First-principles data

In the lab, HfC (Fm-3m) shows a shear modulus of 179 GPa (ceramic, 298 K, self-bonded sintered compact), a Young's modulus of 460 GPa, a C11 of 500 GPa, a C12 of 114 GPa (B1 NaCl, 298 K) and a C44 of 180 GPa. We ran GGA-PBEsol on rock salt HfC (space group Fm3̄m) and found that its D(E) averaged from about 0.4 eV below to about 0.4 eV above EF is 0.145 states/eV per atom, its GH is 192.7 GPa, its isotropic Young's modulus in the Voigt–Reuss–Hill (VRH) scheme is 462.0 GPa, its elastic stiffness constant C11 is 550.5 GPa, its elastic stiffness constant C12 is 108.2 GPa and its elastic stiffness constant C44 is 175.8 GPa. When ordered Sn₀.₄Ge₀.₆S₀.₄Te₀.₆ (space group Cm) is calculated with HSE06, the minimum optical phonon frequency ω_min at the Γ point (imaginary modes negative) is 35.08 cm-1. We ran PET-OMAD-S (machine-learned potential) on W3Mo3Al2 (space group R32) and found that its elastic stiffness constant C44 is 149.7 GPa, its Poisson's ratio (Voigt–Reuss–Hill average) is 0.266, its longitudinal wave speed cL in a polycrystal is 5.784 km s⁻¹, its polycrystalline transverse sound velocity is 3.265 km s⁻¹ and its elastic-constant Debye temperature TD is 438.1 K. We ran r²SCAN on indium tin oxide (In₄SnO₈) (space group C2/m) and found that its cell parameter along the b axis is 3.337 angstrom, its c is 10.35 angstrom, its crystal density is 6.269 g cm⁻³, its mean distance to the closest neighbouring atom is 2.052 angstrom and its conventional unit cell angle β is 125.0 °. We ran LDA on NbRb₂CsSe₃Te (space group Cm) (+1% uniaxial strain along [010]) and found that its volume per atom is 35.5 Å³/atom. We ran PET-OMat-S (machine-learned potential) on Ir2CoNi (space group I-4m2) and found that its bulk modulus K is 239 GPa. We ran r²SCAN on calcium yttrium telluride (CaY₂Te₃) (space group P3̄m1) (remark: doubtful) and found that its electrical resistivity at 300 K is 105.1 micro-ohm cm. When ordered RbSbS₀.₅TeSe₀.₅ (space group P1) is calculated with r²SCAN, the crystal density is 4.083 g cm⁻³, the mean distance to the closest neighbouring atom is 2.817 angstrom, the unit-cell edge length a is 6.781 angstrom, the cell parameter along the b axis is 7.013 angstrom, the c is 7.390 angstrom and the average distance from Se to its 2 nearest neighbors is 2.704 angstrom.